Calculated properties

optPBE-vdW gives monoclinic GaCl (C2/m) (shear strain of +3.6% between the [100] and [010] directions) (remark: without LO-TO splitting) a top zone-centre optical mode of 298 cm-1. LDA predicts that 2H-SnS2 (+1.6% equibiaxial strain in (10-10), other strain components zero) (remark: without LO-TO splitting) has a top zone-centre optical mode of 334 cm-1. Experiment gives unstrained SnS2 (P-3m1) a highest zone-centre phonon of 339 cm⁻¹ (single crystal, room-temperature far-infrared reflectivity). PET-OMAD-S+D3(BJ) (machine-learned potential) predicts that trigonal YLu5O9 (P3m1) (remark: doubtful: it relaxed to a cell whose proportions differ from the given one's by over 8%; without LO-TO splitting) has a top zone-centre optical mode of 519 cm-1. PET-OMat-S+D3(BJ) (machine-learned potential) gives CsCl-type KH ((001) plane strained biaxially by -2.4%) (remark: without LO-TO splitting) a top zone-centre optical mode of 500 cm-1. PBEsol predicts that rhombohedral BiLuO3 (R-3) (6 GPa) (remark: without LO-TO splitting) has a top zone-centre optical mode of 575 cm-1. r2SCAN predicts that ilmenite SnCdO3 (+0.75% axial strain in the [11-20] direction) (remark: without LO-TO splitting) has a top zone-centre optical mode of 620 cm-1. r2SCAN predicts that orthorhombic ZrO2 (Pbca) (remark: without LO-TO splitting) has a top zone-centre optical mode of 791 cm-1. When ZrO2 (monoclinic, P21/c) is measured, the highest zone-centre phonon is 757 cm⁻¹ (highest Raman-active mode, Raman spectroscopy). PBEsol predicts that orthorhombic In3GaP4 (Pmn21) (remark: without LO-TO splitting) has a top zone-centre optical mode of 356 cm-1. r2SCAN+D3(BJ) predicts that 2H-WSe2 (P63/mmc) (at 1 GPa) (remark: without LO-TO splitting) has a top zone-centre optical mode of 313 cm-1. In experiments on WSe2 (P63/mmc) at ambient pressure, the highest zone-centre phonon is 310 cm⁻¹ (resonant Raman scattering). r2SCAN predicts that rhombohedral Te (R-3) (remark: without LO-TO splitting) has a top zone-centre optical mode of 140 cm-1. As measured, Te (P3221) has a highest zone-centre phonon of 141 cm⁻¹ (Raman at room temperature). MACE-MPA-0 (machine-learned potential) predicts that Pb4SnTe5 (I4/mmm) (remark: without LO-TO splitting) has a top zone-centre optical mode of 130 cm-1. r2SCAN predicts that Ba2AgAu4As3 (P-4m2) (remark: without LO-TO splitting) has a top zone-centre optical mode of 184 cm-1. r2SCAN predicts that trigonal Zn2Pt (P-3m1) (remark: without LO-TO splitting) has a top zone-centre optical mode of 208 cm-1. SevenNet-0 (machine-learned potential) gives monoclinic RuFe2Nb9 (C2/m) (remark: without LO-TO splitting) a top zone-centre optical mode of 181 cm-1. PET-OMat-S (machine-learned potential) predicts that rhombohedral ZnMg4Se2Te3 (R3m) (remark: without LO-TO splitting) has a top zone-centre optical mode of 307 cm-1. HISS predicts that tetragonal Zr2Ge (I4/mcm) (remark: without LO-TO splitting) has a top zone-centre optical mode of 263 cm-1. rev-vdW-DF2 predicts that Au3VTe4 (P-43m) (on the lattice of Ag3VTe4) (remark: without LO-TO splitting) has a top zone-centre optical mode of 224 cm-1. r2SCAN gives InGa3As4 (Amm2) (remark: without LO-TO splitting) a top zone-centre optical mode of 256 cm-1. PBEsol+D3 predicts that rhombohedral AlBiF6 (R-3) (12 GPa) (remark: without LO-TO splitting) has a top zone-centre optical mode of 646 cm-1. rVV10 gives As2OSe2 (C2/m) (remark: without LO-TO splitting) a top zone-centre optical mode of 580 cm-1. HSE06 predicts that triclinic AlGaCdSSe3 (P1) (remark: without LO-TO splitting) has a top zone-centre optical mode of 418 cm-1. HSE06 predicts that V5Ni (P2/m) (remark: without LO-TO splitting) has a top zone-centre optical mode of 310 cm-1. HSE06+D3 predicts that Cu2SnBr6 (R-3) (at 2 GPa) (remark: without LO-TO splitting) has a top zone-centre optical mode of 219 cm-1. HSE06 gives Cu3Au-type Pt3V (under uniaxial strain of +2% in the [111] direction, other dimensions fixed) (remark: without LO-TO splitting) a top zone-centre optical mode of 196 cm-1.